Calculated properties

According to r²SCAN, HfCo<sub>2</sub> (Fd-3m, No. 227) (remark: doubtful) has a magnetization M of 0.66 μB/atom. According to PBE+D3(BJ), BiSbSeTe<sub>2</sub> (P2<sub>1</sub>/m, No. 11) has a unit-cell parameter a of 7.356 Å, a b-axis length of 4.243 Å, a c of 10.15 Å, a D<sub>calc</sub> of 7.177 g/cm^3, a mean NN distance of 2.990 Å and an angle between the a and c axes of the conventional cell of 103.9 deg. At the HSE06@PBE level, MgZn<sub>3</sub>O<sub>4</sub> (P3m1, No. 156) (-0.5% equibiaxial strain in (0001)) shows a calculated band gap of 3.00 eV. Experiment gives MgZn3O4 (alloy, P63mc) a band gap of 3.83 eV (film, optical absorption). According to HSE06@PBE, Li<sub>2</sub>WO<sub>4</sub> (lithium tungstate) (Fd-3m, No. 227) (+2.4% equibiaxial strain in (001)) has a calculated band gap of 6.48 eV. When unstrained Li2WO4 (R-3) is measured, the optical gap is 3.5 eV (indirect-transition Tauc fit, Kubelka-Munk Tauc plot). According to PET-OMAD-S (machine-learned potential), ScInGaN3 (P3m1) (-2.4% biaxial strain in the (10-10) plane) has an energy relative to the unstrained structure of 15.03 meV per atom and an average in-plane stress (σ<sub>xx</sub> + σ<sub>yy</sub>)/2 (tensile > 0) of -9.614 GPa. At the r²SCAN level, marcasite iron disulfide (Pnnm, No. 58) (remark: doubtful) shows an average electron effective mass of 1.60 m₀. At the SevenNet-0 (machine-learned potential) level, Ba<sub>2</sub>LaTaO<sub>6</sub> (P4/mmm, No. 123) shows a V/N of 16.9 A^3/atom. According to r2SCAN+D3(BJ)-ATM, CuAlTi<sub>2</sub>O<sub>6</sub> (R3, No. 146) (-2.25% equibiaxial strain in (0001)) (remark: doubtful) has a hole conductivity effective mass (directional harmonic mean) of 3.949 m₀. According to r²SCAN, Mn<sub>3</sub>Ni<sub>3</sub>BiP<sub>2</sub> (P-6, No. 174) has a magnetization M of 1.22 μB/atom. At the HSE06@PBE level, KZnLaH<sub>6</sub> (P3m1, No. 156) shows a calculated minimum direct band gap of 3.113 eV. According to PBE, Be<sub>3</sub>CoO<sub>4</sub> (I-42m, No. 121) (remark: without LO-TO splitting) has a maximum zone-center phonon frequency (no LO-TO splitting) of 741 cm-1. According to PBEsol, Nb3AsP2 (Cm) (+1.5% biaxial strain in the (001) plane) has a V/N of 16.3 A^3/atom. At the LAK level, InAlN<sub>2</sub> (P-6m2, No. 187) shows a V/N of 12.9 A^3/atom. At the HSE06 level, a two-dimensional (2D) nanosheet of PdNb<sub>2</sub>S<sub>6</sub> shows a calculated band gap of 0.00 eV. At the LDA level, WC-type niobium nitride (P-6m2, No. 187) (-0.5% equibiaxial strain in (0001)) shows a softest optical mode frequency at q = 0 (negative if unstable) of 541.0 cm-1. At the optB88-vdW level, ZnTiO3 (R-3c) shows a hole conductivity effective mass (directional harmonic mean) of 1.354 m₀.